DFT results

Calculations on In2NP (space group R3m) with DFT-r2SCAN yield a mean density of states in a window of roughly ±0.2 eV centred on EF of 0.095 states/eV per atom. Calculations on BiAu2 (space group Fd-3m) (at 6 GPa) with DFT-PBEsol yield a mean density of states in a window of roughly ±0.2 eV centred on EF of 0.220 states/eV per atom, a GH of 36.71 GPa, a Hill-averaged Young's modulus of 102.0 GPa, a C11 of 192.9 GPa, a C12 of 134.7 GPa and a C44 of 42.86 GPa. With DFT-PBE, we obtain for Zr2Ga (space group I4/mcm) a mean density of states in a window of roughly ±0.2 eV centred on EF of 0.979 states/eV per atom. With DFT (LDA), we obtain for ZrTa2C3 (space group I4/mmm) (using the Hf2ZrC3 cell parameters) a mean density of states in a window of roughly ±0.2 eV centred on EF of 0.320 states/eV per atom. With DFT (LDA), we obtain for SrCuP (space group P63/mmc) a mean density of states in a window of roughly ±0.2 eV centred on EF of 0.130 states/eV per atom. With DFT-r2SCAN, we obtain for A15 Mo3Si a mean density of states in a window of roughly ±0.2 eV centred on EF of 0.469 states/eV per atom. With DFT-PBE, we obtain for NaTl-type InNa a mean density of states in a window of roughly ±0.2 eV centred on EF of 0.237 states/eV per atom and a mean Fermi velocity ⟨vF⟩ of 7.493 10⁵ m/s. Calculations on CrB-type NiB (at 6 GPa) with revPBE yield a mean density of states in a window of roughly ±0.2 eV centred on EF of 0.279 states/eV per atom and a mean Fermi velocity ⟨vF⟩ of 4.818 10⁵ m/s. Calculations on body-centered cubic Mo with DFT-PBEsol yield a mean density of states in a window of roughly ±0.2 eV centred on EF of 0.613 states/eV per atom, a mean Fermi velocity ⟨vF⟩ of 8.071 10⁵ m/s, a direction-averaged ωp of 8.847 eV and a directionally averaged resistivity–mean free path product of 5.854 10⁻¹⁶ Ω m². Experimentally, it has a plasma energy of 7.5 eV. Experimentally, Mo (Im-3m) has a product of resistivity and mean free path of 6.2 10⁻¹⁶ Ω m² (film, 295 K, by Fuchs' model, Fuchs-Sondheimer fit of resistivity against thickness). With DFT-PBEsol, we obtain for RuNbSi (space group F-43m) (using the VRuSi cell parameters) a mean density of states in a window of roughly ±0.2 eV centred on EF of 1.028 states/eV per atom, a mean Fermi velocity ⟨vF⟩ of 3.686 10⁵ m/s, a direction-averaged ωp of 5.408 eV and a directionally averaged resistivity–mean free path product of 6.866 10⁻¹⁶ Ω m². With DFT-r2SCAN, we obtain for Pd (space group Fm-3m) (+1.2% uniaxial strain along [001]) a mean density of states in a window of roughly ±0.2 eV centred on EF of 2.057 states/eV per atom, a mean Fermi velocity ⟨vF⟩ of 2.916 10⁵ m/s, a direction-averaged ωp of 7.248 eV, a free-carrier plasma energy in the ab plane of 7.244 eV, an ωp ∥ c of 7.255 eV and a directionally averaged resistivity–mean free path product of 4.479 10⁻¹⁶ Ω m². Measurements on unstrained Pd (Fm-3m) find a plasma energy of 5.67 eV (from infrared Drude fit, optical) and a plasma energy of 6.5 eV (crystalline, Drude fit). Calculations on Ni3Sn-type La3Al (space group P63/mmc) with DFT-PBEsol yield a mean density of states in a window of roughly ±0.2 eV centred on EF of 1.136 states/eV per atom. Calculations on omega-phase Ti with DFT-r2SCAN yield a mean density of states in a window of roughly ±0.2 eV centred on EF of 0.793 states/eV per atom, a mean Fermi velocity ⟨vF⟩ of 2.218 10⁵ m/s, a direction-averaged ωp of 2.727 eV, a free-carrier plasma energy in the ab plane of 2.692 eV, an ωp ∥ c of 2.797 eV and a directionally averaged resistivity–mean free path product of 19.42 10⁻¹⁶ Ω m². In experiments on Ti (P63/mmc), the plasma energy is 2.52 eV (Drude fit by eye to infrared optical constants). With DFT (LDA), we obtain for NbPt2 (space group Immm) a mean density of states in a window of roughly ±0.2 eV centred on EF of 0.521 states/eV per atom and a mean Fermi velocity ⟨vF⟩ of 6.416 10⁵ m/s. Calculations on β-tin Si (space group I41/amd) with rSCAN yield a mean density of states in a window of roughly ±0.2 eV centred on EF of 0.329 states/eV per atom, a mean Fermi velocity ⟨vF⟩ of 13.16 10⁵ m/s and a relative energy ΔE vs. the lonsdaleite-type polymorph of 413.2 meV per atom. Calculations on rock-salt CdTe (space group Fm-3m) with RPBE+SOC yield a mean density of states in a window of roughly ±0.2 eV centred on EF of 0.431 states/eV per atom and a mean Fermi velocity ⟨vF⟩ of 5.073 10⁵ m/s. With DFT-PBEsol, we obtain for rock-salt HfC (biaxially strained by +1% in the (001) plane) a mean density of states in a window of roughly ±0.2 eV centred on EF of 0.145 states/eV per atom, a direction-averaged ωp of 3.484 eV, a free-carrier plasma energy in the ab plane of 3.502 eV, an ωp ∥ c of 3.449 eV, a directionally averaged resistivity–mean free path product of 28.12 10⁻¹⁶ Ω m² and an in-plane ρλ product of 27.87 10⁻¹⁶ Ω m². With optB88-vdW, we obtain for V (space group Im-3m) ((110) biaxial strain, ε∥ = +1.5%, ε⊥ = 0) a mean density of states in a window of roughly ±0.2 eV centred on EF of 1.882 states/eV per atom, a mean Fermi velocity ⟨vF⟩ of 3.785 10⁵ m/s, a ΔE vs. the undeformed cell of 7.106 meV per atom and an avg. in-plane stress (+ = tension) of 5.377 GPa. Calculations on Pd2ZrSi2 (space group I4/mmm) with DFT (LDA) yield a mean density of states in a window of roughly ±0.2 eV centred on EF of 0.540 states/eV per atom. With DFT-r2SCAN, we obtain for LaMg2 (space group Fd-3m) (on the lattice of LaAl2) a mean density of states in a window of roughly ±0.2 eV centred on EF of 0.570 states/eV per atom. Calculations on TiZr2N (space group P6_3/mmc) (using the Zr2InN cell parameters) with DFT (LDA) yield a mean density of states in a window of roughly ±0.2 eV centred on EF of 1.007 states/eV per atom. Calculations on PbTiSe3 (space group P4mm) with DFT-PBEsol yield a mean density of states in a window of roughly ±0.2 eV centred on EF of 0.138 states/eV per atom. Calculations on NbTiCN (space group Pmm2) with DFT-PBEsol yield a mean density of states in a window of roughly ±0.2 eV centred on EF of 0.785 states/eV per atom, a mean Fermi velocity ⟨vF⟩ of 2.586 10⁵ m/s, a GH of 122.0 GPa, a Hill-averaged Young's modulus of 318.1 GPa, a direction-averaged ωp of 3.995 eV and a directionally averaged resistivity–mean free path product of 9.375 10⁻¹⁶ Ω m². As measured, NbTiCN (alloy, Fm-3m) has a Young's modulus of 460 GPa (sound velocity). With DFT-PBE, we obtain for CuAu-type IrNb a mean density of states in a window of roughly ±0.2 eV centred on EF of 0.794 states/eV per atom, a mean Fermi velocity ⟨vF⟩ of 6.337 10⁵ m/s, a direction-averaged ωp of 7.931 eV, a free-carrier plasma energy in the ab plane of 7.977 eV, an ωp ∥ c of 7.839 eV and a directionally averaged resistivity–mean free path product of 5.733 10⁻¹⁶ Ω m².